First-principles data

We ran r²SCAN on monoclinic PuY3S6 [P21/m] and found that its first-neighbor distance r(Y–S) is 2.67 Å and its first-neighbor distance r(Pu–S) is 2.87 Å.
When triclinic C14H19NO5 [P1] is calculated with r2SCAN+rVV10, the volume is 9 Å3/atom. Measurements on it find a volume of 9.53 Å³/atom (296 K, diffraction).
We ran r²SCAN on hexagonal PtTi2P2 [P63/mmc] and found that its ρλ along the worst axis is 28.7 ×10⁻¹⁶ Ω m².
We ran r²SCAN on TiPd5In2 [I4/mmm] and found that its ρλ along the worst axis is 30.4 ×10⁻¹⁶ Ω m².
When Au2SnBi [R-3m] is calculated with r²SCAN, the tin electric field gradient (Vzz) is 4.69 ×10²¹ V/m², the Sn-site field-gradient asymmetry parameter is 0.00, the bismuth electric field gradient (Vzz) is -6.74 ×10²¹ V/m², the Bi-site field-gradient asymmetry parameter is 0.00, the magnitude of CQ(Bi) is 68.8 MHz and the highest-frequency Bi NQR line is 11.5 MHz.
When monoclinic TlK2CsBr4 [P2/m] is calculated with r2SCAN+rVV10, the energy above the ground-state hull is 32 meV atom⁻¹, the crystal binding energy relative to isolated atoms is 3.07 eV/atom, the crystal density is 4.01 g/cm^3 and the energy of formation including the spin-orbit interaction is -1.688 eV/atom.
When orthorhombic C10H8CdCl2N2 [Pban] is calculated with r2SCAN+rVV10, the C 2p orbital occupancy per atom is 2.8, the DOS-weighted average of E − E_VBM over occupied C 2p states is -4.60 eV, the Cl 3p orbital occupancy per atom is 5.7 and the DOS-weighted average of E − E_VBM over occupied Cl 3p states is -1.09 eV.
We ran r²SCAN on tetragonal Co4ScGe2 [P42/mnm] and found that its magnetic moment is 0.9 μB/atom.
We ran r2SCAN+rVV10 on C12H10Br3N3O2 [P-1] and found that its first-neighbor distance r(C–Br) is 1.89 Å and its first-neighbor distance r(H–Br) is 2.27 Å.
When tetragonal AlCrMn2 [P4/mmm] is calculated with r²SCAN, the absorptive part of the interband relative permittivity at 0.5 eV is 17, the absorptive part of the interband relative permittivity at 0.75 eV is 16, the absorptive part of the interband relative permittivity at 1 eV is 28, the absorptive part of the interband relative permittivity at 1.25 eV is 25, the absorptive part of the interband relative permittivity at 1.5 eV is 22 and the absorptive part of the interband relative permittivity at 2 eV is 16.
We ran r²SCAN on tetragonal Ir5Rh2Mn [I4/mmm] and found that its Mn atomic magnetic moment μ(Mn) is 3.38 Bohr magnetons and its Rh atomic magnetic moment μ(Rh) is -0.32 Bohr magnetons.
We ran HSE on double perovskite RhMgLa2O6 and found that its maximum hole effective mass over all directions is 18 m_e, its valence band DOS mass is 4.6 m_e and its Nv at room temperature is 2.5e+20 per cm³.
When the 193Ir Mössbauer resonance in tetragonal Ga8IrLa2 [P4/mmm] is calculated with r²SCAN, the Ir Mössbauer shift δ (w.r.t. Ir metal) is -0.04 mm/s.
When rhombohedral Al6ZnPdSr2 [R-3] is calculated with r²SCAN, the Pd 4d orbital occupancy per atom is 9.4, the normalized first moment of the occupied Pd 4d projected density of states about EF is -4.53 eV, the Zn 3d orbital occupancy per atom is 9.9, the normalized first moment of the occupied Zn 3d projected density of states about EF is -7.71 eV, the Al 3p orbital occupancy per atom is 2.5 and the normalized first moment of the occupied Al 3p projected density of states about EF is -3.38 eV.
We ran r²SCAN on orthorhombic Pt2IrMg3 [Cmmm] and found that its density of states at the Fermi level with spin-orbit coupling is 0.21 per eV per atom and its cohesive energy including spin-orbit coupling is 4.32 eV/atom.
We ran HSE on cubic Nb4GaTe4Se4 [F-43m] and found that its highest Nb on-site moment magnitude within atom-centered spheres is 0.27 Bohr magnetons.
When trigonal Ti3CAsN [P-3m1] is calculated with r²SCAN, the Ti 3d orbital occupancy per atom is 2.7, the normalized first moment of the occupied Ti 3d projected density of states about EF is -3.14 eV, the C 2p orbital occupancy per atom is 3.4, the normalized first moment of the occupied C 2p projected density of states about EF is -3.43 eV, the As 4s orbital occupancy per atom is 1.6 and the normalized first moment of the occupied As 4s projected density of states about EF is -11.66 eV.
We ran r2SCAN+rVV10 on AgC2O2 [P21/c] and found that its electron band mass is 0.59 m_e.
We ran r2SCAN+rVV10 on monoclinic TcTl2I4Br2 [C2/m] and found that its mean net atomic charge of Tl from Bader analysis is 0.68 e, its mean net atomic charge of Tc from Bader analysis is 1.15 e, its mean net atomic charge of I from Bader analysis is -0.38 e and its mean net atomic charge of Br from Bader analysis is -0.50 e.
When orthorhombic BiAuMg4 [Pmc21] is calculated with HSE, the calculated bandgap is 0.0 eV.
When rhombohedral FeC4O4·2H2O [R-3] is calculated with r2SCAN+U+rVV10, the energy above the ground-state hull is 213 meV atom⁻¹ and the crystal density is 1.86 g/cm^3.
We ran r²SCAN on Ru2ZnSn [Fm-3m] and found that its Ru atomic magnetic moment μ(Ru) is 0.22 Bohr magnetons.
When Sc2Pd2Ag [C2/c] is calculated with r²SCAN, the ħω_p (intraband, unscreened) is 3.32 eV, the lowest of the three principal unscreened plasma energies is 2.44 eV, the lowest-energy plasmon is 10.23 eV, the LSPR quality factor −ε′/ε″ (λ = 633 nm) is 0.12, the solar absorptance αs (opaque) is 44 % and the visible light transmission (VLT) through a 10 nm film is 35 %.
When rhombohedral Rh3Ca2Li [R-3m] is calculated with r²SCAN, the mean net atomic charge of Li from Bader analysis is 0.84 e, the mean net atomic charge of Ca from Bader analysis is 1.30 e and the mean net atomic charge of Rh from Bader analysis is -1.14 e.
We ran r2SCAN+U+rVV10 on monoclinic Mn4SiO7TeCl2 [P21/m] and found that its average volume of manganese atoms by Bader partitioning is 10.7 Å3, its average volume of silicon atoms by Bader partitioning is 2.8 Å3, its average volume of oxygen atoms by Bader partitioning is 13.9 Å3, its average volume of tellurium atoms by Bader partitioning is 19.9 Å3 and its average volume of chlorine atoms by Bader partitioning is 28.4 Å3.
When monoclinic BiSrO3 [C2/m] is calculated with r2SCAN shifted to the HSE06 gap, the refractive index (589 nm, 50° from c) is 4.06, the index of refraction along b at a wavelength of 589 nm is 4.95 and the RI at 589 nm (vibration direction 15° from a) is 5.00.
We ran r2SCAN+U on trigonal InNiKF6 [P-31c] and found that its calculated smallest valence-to-conduction band separation at the same k-point is 4.89 eV.
We ran r²SCAN on Ni7As2Te [I4/mmm] and found that its width of the hyperbolic region is 0.00 eV and its mean imaginary dielectric constant ε₂ due to interband transitions at wavelengths of 800 to 2500 nm is 36.
We ran r²SCAN on tetragonal Ni2Sc2Ca [P4/mbm] and found that its optical reflectivity R at 450 nm is 48 %, its optical reflectivity R at 550 nm is 51 %, its optical reflectivity R at 633 nm is 51 % and its optical reflectivity R at 650 nm is 51 %.
We ran r2SCAN+rVV10 on orthorhombic Pt2NiRb2Se4 [Fmmm] and found that its energy above the ground-state hull is 13 meV atom⁻¹, its crystal binding energy relative to isolated atoms is 4.05 eV/atom, its crystal density is 6.62 g/cm^3 and its energy of formation including the spin-orbit interaction is -0.744 eV/atom.
We ran r²SCAN on Ti4Mn3Al [P4/mmm] and found that its Fermi-level density of states is 0.52 per eV per atom.
When rhombohedral GdCsTe2 [R-3m] is calculated with r2SCAN+rVV10, the average volume of cesium atoms by Bader partitioning is 40.1 Å3, the average volume of gadolinium atoms by Bader partitioning is 19.2 Å3 and the average volume of tellurium atoms by Bader partitioning is 49.4 Å3.